| Crystal | Symmetry | Case | Functional | Remark | Result | measured |
|---|---|---|---|---|---|---|
| Al3NPAs | Imm2 | -1% [010] uniaxial strain | PBEsol | - | calculated bandgap energy 0.32 eV | - |
| SnAu2Pd3 | P2/m | - | PBEsol | - | density of states N(E) averaged over approximately EF ± 0.4 eV 0.324 states/eV per atom; Γ-point frequency of the computational cell's topmost phonon branch 192.6 1/cm | - |
| V2NbNi | P4/mmm | - | PBEsol | - | ΘD (elastic) 323.0 K | - |
| Ga4Ta2Sc | I4/mmm | - | LDA | - | density of states N(E) averaged over approximately EF ± 0.2 eV 0.400 states/eV per atom | - |
| PtHgCl6 | C2/m | - | rVV10 | - | electron effective mass m* 1.24 m₀ | - |
| Ta2Nb4Mo5W | I4/mmm | - | PET-OMAD-S (machine-learned potential) | - | V/N 16.3 Å³ per atom | - |
| Zr6PtZn | Pm-3 | - | MACE-MPA-0 (machine-learned potential) | without LO-TO splitting | highest-frequency Γ mode without LO–TO splitting 162 1/cm | - |
| CuGaSe2 | P-4m2 | - | PET-OMAD-S (machine-learned potential) | - | V/N 21.5 Å³ per atom | CuGaSe2 (I-42d): volume = 21.76 Å³/atom (293 K, diffraction) |
| RhV | Cmmm | +0.8% [001] uniaxial strain | r²SCAN | - | density of states N(E) averaged over approximately EF ± 0.2 eV 0.580 states/eV per atom; average Fermi velocity 3.077 10⁵ m/s; energy relative to the unstrained structure 0.799 meV/atom; uniaxial normal stress (compression negative) 2.511 GPa | - |
| Bi2MgCaCs2 | P-4m2 | - | HSE06 | - | calculated bandgap energy 1.16 eV | - |
| AgAuBaGe2 | F222 | - | PBEsol | - | lattice parameter along the a axis 6.457 Å; unit-cell parameter b 6.460 Å; unit cell dimension c 10.59 Å; density 8.836 g/cm³; mean nearest-neighbour distance 2.787 Å; Ge–neighbour distance averaged over the 5 closest atoms 2.641 Å | - |
| NbFe2In | Fm-3m | +1% biaxial strain in the (110) plane | OFR2 | - | density of states N(E) averaged over approximately EF ± 0.2 eV 0.255 states/eV per atom; average Fermi velocity 1.377 10⁵ m/s; energy relative to the unstrained structure 3.062 meV/atom; average of the two in-plane principal stresses (tension taken as positive) 3.720 GPa | - |